First-principles data

Crystal, Space group, Case, Functional, Remark, Result, measured
monoclinic LiMnO2, -, -, DFT-r2SCAN, not the ground state; without LO-TO splitting, highest zone-center phonon frequency 618 cm⁻¹, "LiMnO2 (Pmmn): highest zone-centre phonon = 657 cm⁻¹ (powder, Raman)"
CaGa4, I4/mmm, -, DFT-HSE06, -, volume 20.4 Å³ per atom, -
CaScNi2As2, P-3m1, -, optB86b-vdW, doubtful: it includes the strain energy of another functional's geometry, formation energy -0.92 eV per atom, -
InGaAl2N4, P-42m, pressure: 5 GPa, DFT-r2SCAN, -, lattice constant a 4.521 Å; lattice constant c 4.517 Å; density 5.297 g/cm³; mean distance to the nearest neighbour 1.927 Å; shortest distance from Al to its first shell of neighbours 1.893 Å; longest distance from Al to its first shell of neighbours 1.893 Å, -
L12 CrPd3, -, -, WC, not the ground state, density of states within about 0.2 eV of the Fermi level 1.435 states/eV per atom; mean Fermi velocity 2.407 10⁵ m/s; spin polarisation near the Fermi level 55.38 %; largest spin moment on one atom 2.733 μB, -
InAl3Bi4, Cm, -, GAM, -, lowest optical phonon at the zone centre (negative if imaginary) 28.44 cm⁻¹, -
TaNbW6, P4/mmm, -, DFT-PBEsol, -, bulk modulus 292 GPa, -
rocksalt CaSe, Fm-3m, -, DFT-r2SCAN, -, highest zone-centre vibration of the computed cell 196.0 cm⁻¹, -